Calculated properties

open-framework Si (Si24) (Cmcm, orthorhombic), (001) surface plane, 6.3 Å film, hydrogen-capped by hybrid DFT (HSE06) => calculated E_g^dir 1.365 eV; vs experiment: bulk Si (Cmcm): smallest direct gap = 1.51 eV (single crystal, optical absorption)
ZnS, film with its surfaces parallel to the (10-10) planes, about 10 Å thick, with O for the outermost S by DFT (PBEsol) => calculated E_g^dir 1.666 eV
rhombohedral ZnGePAs(11-20) surface (R3m, rhombohedral), 3.9 Å film by DFT (PBEsol) => calculated E_g^dir 1.288 eV
Al2O3, film with its surfaces parallel to the (100) planes, about 12 Å thick, with Ga for the outermost Al by DFT (PBEsol) => calculated E_g^dir 3.801 eV